InSbSe2Te (R3m) by r2SCAN → mean electron mass 0.21 electron masses
Sn4Cu3Au (P2/m), +0.5% biaxial strain in the (001) plane by MACE-MPA-0 (machine-learned potential) → volume 20.6 Å³ per atom
CuCaOS (Pmmm) by PW91 (remark: doubtful: it includes the strain energy of another functional's geometry) → energy of formation -1.20 eV per atom
AlIn2ScN4 (Cmmm) by PET-OMAD-S (machine-learned potential) (remark: without LO-TO splitting) → top optical phonon 636 cm⁻¹
TaFeLaKO6 (F-43m) by PET-OMat-S (machine-learned potential) → lowest optical phonon at the zone centre (negative if imaginary) -155.1 cm⁻¹
fergusonite TaYO4 (C2/c) by PBEsol → volume 12.1 Å³ per atom [experiment: TaYO4 (P2/c): volume = 12.25 Å³/atom (diffraction)]
FeBi2LaO6 (R3), at 5 GPa by PBE0 → largest spin moment on one atom 4.186 μB
ordered Mo0.5W0.5Ge (P2_1) by r2SCAN → volume 15.4 Å³ per atom